Calculated properties

Ba3BiO5 in Cm, monoclinic was studied in G0W0 with spin-orbit coupling, where its calculated band gap equals 3.31 eV.

Within r2SCAN, a (110) slab of Si5O4N4 in Pca21, orthorhombic (remark: may be polar) is found to have a surface energy of 2.19 J/m².

Within the study of a defect (r2SCAN, against HSE06's band edges), hydrogen in an interstitial position (H_i) in CF-type monocalcium aluminate is found to have a defect's formation energy in mid-gap, under the growth that favours it of 1.89 eV.

Within r2SCAN+rVV10, K2MgSnS4 in I-42m, tetragonal is found to have a density of 2.98 g/cm³, an energy above competing phases of -4 meV/atom and a cohesive energy of 3.67 eV/atom.

NaSc6RuI12 in R-3 was studied in r2SCAN+rVV10, where its shear modulus equals 15 GPa and its Young's modulus equals 37 GPa.

CdBe4Te5 in I-4, tetragonal was studied in DD-RSH-CAM with spin-orbit coupling, where its calculated excess of the least direct gap over the band gap by DD-RSH-CAM equals 0.68 eV.

Sn11SiO24 in Cmmm was studied in HSE06, where its calculated band gap equals 2.92 eV.

The (0001) surface of beta-GaS in P63/mmc was studied in r2SCAN+rVV10, where its ionization potential equals 6.18 eV. In experiments on GaS (P63/mmc), the ionisation energy is 6.5 eV (ultraviolet photoemission in ultrahigh vacuum).

A (10-14) slab of Ag2Ta4O11 in R-3c, rhombohedral was studied in r2SCAN, where its surface energy equals 1.14 J/m².

Ba2Bi2O7 in R-3m, rhombohedral was studied in r2SCAN+rVV10, where its density equals 7.40 g/cm³, its energy above competing phases equals 55 meV/atom, its cohesive energy equals 4.53 eV/atom and its states at Fermi level equals 0.10 per eV per atom.

Within r2SCAN+rVV10, Ca12HgPb3Sn4As6Se10 in P-3m1, trigonal is found to have a net magnetic moment of 0.00 μB per atom.

A (151) slab of ScWB3 in Cmcm, orthorhombic was studied in r2SCAN, where its surface energy equals 2.92 J/m².

Ba5Ni2Bi in I4/mcm, tetragonal was studied in r2SCAN, where its net magnetic moment equals 0.00 μB per atom.

Within r2SCAN, AgCuO2 in P63/mmc, hexagonal (non-spin-polarized) is found to have a formation energy of -0.41 eV per atom.

Ga7Al7O18 in R32, rhombohedral was studied in r2SCAN+rVV10, where its volume equals 12.0 Å³ per atom.

Within LDA, TaPd2Pt in I4/mmm, tetragonal is found to have a volume of 14.8 Å³ per atom.